First-principles data

| formula | symmetry | system | functional | remark | result | observed |
|---|---|---|---|---|---|---|
| Al2BiScO6 | R3, rhombohedral | - | r²SCAN | - | a 5.229 Å; c-axis lattice parameter 13.19 Å | - |
| MgHgSeTe | R3m, rhombohedral | - | r2SCAN+D4 | - | calculated bandgap energy 0.60 eV | - |
| AlBN2 | P3m1, trigonal | (11-20) facet, 8.6 Å film | GGA-PBEsol | - | electron affinity 2.46 eV | - |
| Pd7Li | Fm-3m, cubic | point defect Va_Pd^{0} (next to 12 Pd), 32-atom cell | r²SCAN | - | average DOS within approximately ±0.4 eV of the Fermi level 1.075 states/eV per atom | - |
| Ni3Pd3Ge2Si | Pm, monoclinic | - | PET-OMat-S (machine-learned potential) | - | formation energy from the elements -0.45 eV/atom | - |
| M'-type TaYO4 | - | point defect Li_i^{0}, 24-atom cell, from the pure elements | rSCAN | doubtful: it includes the strain energy of another functional's geometry | energy of formation 0.83 eV | - |
| Al6AsP5 | P31m | - | RPBE | - | calculated bandgap energy 1.99 eV | - |
| Mo5Ta | Cmmm, orthorhombic | (010) facet, 13.5 Å film | PW91 | - | calculated bandgap energy 0.00 eV | - |
| GaInPAs | P3m1, trigonal | (11-20) facet, 6.2 Å film | GGA-PBEsol | - | electron affinity 4.39 eV | - |
| Sb2Se3 | Pnma, orthorhombic | sheet, 1 layer | PBE+D3(BJ) | - | IP 5.17 eV | Sb2Se3 (orthorhombic, Pbnm setting, Pnma): ionisation energy 5.13 eV ((100) face, XPS valence band edge and secondary electron cut-off) |
| Cu3Sr2O5 | Immm, orthorhombic | - | GGA-PBEsol | - | cell volume per atom 12.2 Å3/atom | - |
| Pb2PF | R-3m, rhombohedral | - | GGA-PBEsol | - | average DOS within approximately ±0.4 eV of the Fermi level 0.077 states/eV per atom | - |
| cubic perovskite MoBaO3 | Pm-3m, cubic | - | rev-vdW-DF2 | - | average DOS within approximately ±0.4 eV of the Fermi level 0.410 states/eV per atom | - |
| InBAsP | Pmn2_1, orthorhombic | (100) facet, 7.4 Å film | PBE+D3(BJ) | - | electron affinity 4.05 eV | - |
| Ca8P2SbAsI4 | P-1 | - | HSE06@PBE | - | calculated bandgap energy 2.06 eV | - |
| TaNbC | P3m1 | - | LDA | doubtful: it includes the strain energy of another functional's geometry | formation energy from the elements -0.62 eV/atom | - |
| GaSc4InN6 | Cmmm, orthorhombic | - | r²SCAN | - | cell volume per atom 11.3 Å3/atom | - |
| pyrite IrTe2 | - | (001) facet, 9.8 Å film | GGA-PBE | - | vacuum work function 4.50 eV | IrTe2 (P-3m1): work function 5.3 eV (single crystal, (001) face, 298 K, photoemission secondary-electron edge) |
| Si2CGe | R3m, rhombohedral | (11-20) facet, 5.0 Å film | PBE+D3(BJ) | doubtful | average DOS within approximately ±0.2 eV of the Fermi level 0.313 states/eV per atom | - |
| antiferrodistortive TiEuO3 | - | point defect N_O (6-fold site), 16.7% N | GGA-PBEsol | - | average DOS within approximately ±0.4 eV of the Fermi level 0.631 states/eV per atom; spin polarisation of the electronic states near the Fermi level 97.71 %; cell spin magnetic moment 13 μB; maximum site-projected spin moment 6.296 μB | - |
| Al2SbAs | P-4m2 | - | PBE+D3 | - | maximum zone-centre vibrational frequency of the computational cell 366.0 1/cm; energy of mixing ΔE_mix (reference states: AlAs and AlSb, both in space group F-43m) 34.50 meV/atom | - |
| Sc3La | Pm-3m, cubic | - | GGA-PBEsol | - | average DOS within approximately ±0.4 eV of the Fermi level 1.660 states/eV per atom; Hill-averaged shear modulus G_H 15.82 GPa; Hill-averaged Young's modulus 42.54 GPa; mixing energy relative to La and Sc in the Fm-3m structure 52.14 meV/atom; Poisson's ratio (Voigt–Reuss–Hill average) 0.344 | - |
| CrSiTe3 | R-3, rhombohedral | sheet, 2 layers | rVV10 | - | IP 5.16 eV | - |
| β-InSe | - | sheet, 1 layer | LDA | - | cleavage energy 0.16 J/m2 | - |
| AgBiAsCl | R3m | sheet, 4 layers | PBE+D3(BJ) | - | nearest-neighbor distance averaged over all atoms 2.723 Å; vertical height h between the lowest and highest atoms 26.16 Å; average interlayer distance d 7.191 Å | - |
| In2O2ClBr | Pmm2, orthorhombic | sheet, 2 layers | PBE+D3 | - | calculated lowest direct bandgap 2.203 eV | - |
| MgGeO3 | C2/m, monoclinic | (100) facet, 11.6 Å film | GGA-PBEsol | - | IP 6.89 eV | - |
| In2SeS | - | sheet | GGA-PBEsol | - | electron affinity 4.41 eV | - |
| SiC | Iba2 | - | r²SCAN | - | ρ 3.309 g/cm^3; nearest-neighbor distance averaged over all atoms 1.758 Å; a 5.402 Å; cell length b 5.520 Å; c-axis lattice parameter 5.398 Å; average distance between Si and its 4 nearest neighbours 2.027 Å | SiC (4H, P63mc): density 3.208 g/cm³ (288 K) |
| Pb2SeTe | R-3m, rhombohedral | (11-20) facet, 6.8 Å film | GGA-PBE | - | vacuum work function 4.43 eV | - |
| Ge2SSe | - | Bi substituting for Ge (next to 2 S and 1 Se) in a sheet, 1 in 16 | GGA-PBEsol | - | a 3.890 Å; cell length b 4.065 Å; vertical height h between the lowest and highest atoms 2.636 Å; ⟨d⟩ from the doped site to its 3 NNs 2.825 Å; ΔA_atom/A_atom 1.142 % | - |
| alpha-cristobalite SiO2 | P4_12_12, tetragonal | (001) facet, 8.9 Å film | HSE06@PBE | - | IP 9.55 eV | SiO2 (amorphous): ionisation energy 9.4 eV |